DFT results

Crystal & Symmetry & Case & Functional & Remark & Result & lab value \\
\hline
tetragonal PtCu & No. 129 & - & GGA-PBEsol & - & energy of formation -0.09 eV per atom & - \\
orthorhombic strontium stannate & No. 63 & - & PET-OMAD-S (machine-learned potential) & without LO-TO splitting & top optical phonon 642 cm⁻¹ & - \\
Na2HfSO6 & R-3 & - & HISS+SOC & doubtful & hole mass (harmonic mean over directions) 1.758 m_e & - \\
tetragonal NiZn8 & No. 139 & - & PET-OMat-S (machine-learned potential) & - & volume 14.1 Å³ per atom & - \\
rhombohedral CaAl2B2O7 & No. 155 & - & HSE & - & calculated smallest direct gap 6.520 eV & - \\
trigonal strontium chloride & No. 164 & - & rev-vdW-DF2 & - & lowest optical phonon at the zone centre (negative if imaginary) 159.9 cm⁻¹ & - \\
cubic LiAg2Ge & No. 225 & - & DFT-LDA & - & elastic constant C44 59.25 GPa; Poisson's ratio (Hill average) 0.359 & - \\
cubic Ra2TlTaO6 & No. 225 & - & HSE & - & calculated band gap 3.70 eV & - \\
rhombohedral LiScPb2O6 & No. 146 & +1.6% uniaxial strain along [11-20], other dimensions held & HSE & - & calculated band gap 2.19 eV & - \\
HP-bismuth oxide & No. 159 & +0.8% biaxial strain in the (10-10) plane & r²SCAN & - & energy relative to the unstrained cell 0.605 meV/atom; mean in-plane stress, positive in tension 0.731 GPa & - \\
monoclinic Mg3Pt6CoNi2 & No. 12 & - & MACE-MPA-0 (machine-learned potential) & - & bulk modulus 163 GPa & - \\
orthorhombic ordered Hf0.5Zr0.5Ni2B2 & No. 65 & +2.4% shear strain between [001] and [010] & GAM & - & density of states within about 0.2 eV of the Fermi level 0.537 states/eV per atom; energy relative to the unstrained cell 3.962 meV/atom; shear stress 5.345 GPa & - \\
γ-indium monoselenide & - & +1.2% biaxial strain in the (0001) plane & PET-OMat-S+D3(BJ) (machine-learned potential) & without LO-TO splitting & top optical phonon 217 cm⁻¹ & unstrained InSe (gamma (layered), R3m): highest zone-centre phonon = 227 cm⁻¹ (Raman) \\
cubic perovskite BaMoO3 & Pm-3m & +1% uniaxial strain along [001] & OFR2 & - & volume 13.0 Å³ per atom & - \\
CaWO4 & I41/amd & - & LAK & doubtful: it includes the strain energy of another functional's geometry & energy of formation -2.91 eV per atom & CaWO4 (tetragonal, I41/a): formation enthalpy = -1641 kJ/mol \\
cubic NaSrIrH6 & No. 216 & - & GGA-PBEsol & without LO-TO splitting & top optical phonon 2028 cm⁻¹ & - \\